ZrO2 (P42/nmc): calculated and measured properties

### Lattice constant a
| source | value | notes |
|---|---|---|
| experiment | 3.599 Å | powder X-ray diffraction |
| HSE06 | 3.589 Å | calculated |
| HSEsol | 3.565 Å | calculated |
| r²SCAN | 3.601 Å | calculated |
| r²SCANh | 3.593 Å | calculated |
| LDA | 3.557 Å | calculated |
| r²SCAN+D3 | 3.593 Å | calculated |
| PBEsol | 3.585 Å | calculated |
| B3LYP | 3.621 Å | calculated |
| r²SCAN0 | 3.581 Å | calculated |
| BLYP | 3.655 Å | calculated |
| PBE | 3.621 Å | calculated |
| r²SCAN+D4 | 3.595 Å | calculated |
| PBE0 | 3.59 Å | calculated |
| RPBE | 3.645 Å | calculated |

### Young's modulus
| source | value | notes |
|---|---|---|
| experiment | 210 GPa | tetragonal, ceramic, approximate value, Y2O3-stabilised |
| experiment | 200 GPa | tetragonal (Y-TZP), ceramic, yttria-stabilised |
| r²SCAN+rVV10 | 208 GPa | calculated |
| PET-OMat-S (machine-learned potential) | 156.9 GPa | calculated |
| SevenNet-0 (machine-learned potential) | 108 GPa | calculated |
| PET-MAD-S 1.6+D3(BJ) (machine-learned potential) | 203.5 GPa | calculated |
| r²SCAN | 188 GPa | calculated |
| SevenNet-l3i5+D3(BJ) (machine-learned potential) | 165.7 GPa | calculated |
| vdW-DF-cx | 221 GPa | calculated |
| PET-OMAD-S+D3(BJ) (machine-learned potential) | 236.9 GPa | calculated |
| PET-OMAD-S (machine-learned potential) | 210.5 GPa | calculated |
| AM05 | 211.6 GPa | calculated |
| PET-MAD-S 1.6 (machine-learned potential) | 183 GPa | calculated |
| PBE | 132.4 GPa | calculated |
| LDA | 225.7 GPa | calculated |
| PBEsol | 203.3 GPa | calculated |

### Highest zone-center phonon (calculated without LO-TO splitting)
| source | value | notes |
|---|---|---|
| experiment | 648 cm⁻¹ | tetragonal, powder, Raman spectroscopy |
| PET-OMat-S+D3(BJ) (machine-learned potential) | 635.1 cm⁻¹ | calculated |
| optB88-vdW | 632.5 cm⁻¹ | calculated |
| RPBE | 612.9 cm⁻¹ | calculated |
| PW91 | 623 cm⁻¹ | calculated |
| PBEsol+SOC | 639.6 cm⁻¹ | calculated |
| PBE | 621 cm⁻¹ | calculated |
| LDA | 661.6 cm⁻¹ | calculated |
| r²SCAN+SOC | 647 cm⁻¹ | calculated |
| PBE0 | 661 cm⁻¹ | calculated |
| PBEsol | 641.4 cm⁻¹ | calculated |
| r²SCAN | 647 cm⁻¹ | calculated |
| vdW-DF | 616.5 cm⁻¹ | calculated |
| vdW-DF-cx | 645.3 cm⁻¹ | calculated |
| revPBE | 612.4 cm⁻¹ | calculated |